compound	symmetry	system	measured	functional	remark	result
β-NaFeO2-type MgSiN₂	-	(100) surface, 13.2 Å thick film	-	GGA-PBEsol	-	mean nearest-neighbor separation 1.791 Å; film thickness measured between the outermost atomic centers 11.63 Å; min. internuclear distance 1.646 Å
AsI3	R-3	-	volume = 40.19 Å³/atom (diffraction)	PBE+D3(BJ)	doubtful	cell volume per atom 36.3 Å³ per atom
indium phosphide InP	-	(110)-oriented slab, ~8 Å thick, outermost P replaced by Sb	-	LAK	-	electron affinity χ 3.57 eV
rhombohedral Hf₂Zr₂CN₃	R3̄m	O substituting for N (ON) (next to 3 Hf and 3 Zr), x_O = 8.33%	-	GGA-PBE	-	length of lattice vector a 3.252 Å; lattice parameter c 31.89 Å; average distance from the dopant site to its 6 nearest neighbors 2.378 Å; relative variation of the volume per atom 0.142 %
tetragonal strontium palladium germanide SrPd₂Ge₂	I4/mmm	neutral Ge vacancy defect (VGe), 25-atom cell, μ_i = μ_i(pure element)	-	GGA-PBE	-	E_f 1.65 eV
rhombohedral zinc cadmium chloride Zn₃CdCl₈	R3̄m	nanosheet, 2-layer stack	-	r2SCAN+D3(BJ)	-	mean nearest-neighbor separation 2.481 Å; vertical distance between the top and bottom atoms 8.681 Å; average interlayer spacing 5.891 Å
MgCdZn2O4	P3m1	neutral O vacancy (next to 3 Mg and 1 Zn), 32-atom cell	-	GGA-PBEsol	-	average outward displacement of the defect's nearest neighbors -0.047 Å; maximum atomic displacement in the host lattice 0.295 Å
hexagonal Mg₃BN₃	-	Si substituting for B (SiB), substituted fraction x = 1/8	-	LDA	doubtful: the moment doesn't fit the electron count, so bands are partly filled on this k-mesh	net spin magnetization integrated over the cell 0.778 μ_B; highest spin magnetic moment among all atomic sites 0.366 μ_B
tetragonal lanthanum palladium antimonide LaPd₂Sb₂	P4/nmm	-	a = 4.568, c = 10.266 Å (polycrystal)	r²SCAN	-	length of lattice vector a 4.698 Å; lattice parameter c 10.41 Å; mass per unit volume 8.602 g/cc; mean nearest-neighbor separation 2.805 Å; min. internuclear distance 2.606 Å
hexagonal tungsten molybdenum selenide WMoSe₄	P6̄m2	neutral Mo vacancy defect (VMo), 24-atom cell, μ_i = μ_i(pure element)	-	TPSS	doubtful: it includes the strain energy of another functional's geometry	E_f 5.13 eV
double perovskite Sr₂LiReO₆	Fm3̄m	-	-	GGA-PBE	-	mass per unit volume 6.149 g/cc; mean nearest-neighbor separation 2.098 Å; length of lattice vector a 7.946 Å; average distance between Sr and its 12 nearest neighbours 2.811 Å
orthorhombic niobium platinum silicide NbPt₂Si₃	Pmc2₁	As substituting for Si (AsSi) (next to 1 Nb, 5 Pt and 2 Si), substituted fraction x = 1/12	-	r2SCAN+D3(BJ)-ATM+SOC	-	DOS within ~0.4 eV of E_F 0.270 states/eV per atom
bcc Fe	Im3̄m	(001) surface, 5.6 Å thick film	-	optB88-vdW	-	DOS within ~0.2 eV of E_F 1.556 states/eV per atom; spin polarisation of the electronic states near the Fermi level -49.65 %; highest spin magnetic moment among all atomic sites 2.814 μ_B
ZrTiN2	R-3m	neutral N vacancy, 28-atom cell, from the pure elements	-	LDA	-	E_f 3.50 eV
trigonal SnSi₂Ge₃	P3m1	neutral Si on the Ge site (SiGe) (next to 4 Si), 24-site supercell	-	r²SCAN	-	average outward displacement of the defect's nearest neighbors -0.033 Å; maximum atomic displacement in the host lattice 0.038 Å
rock-salt ZrN	Fm-3m	Nb substituting for Zr, 25% Nb	-	GGA-PBE	-	DOS within ~0.4 eV of E_F 0.411 states/eV per atom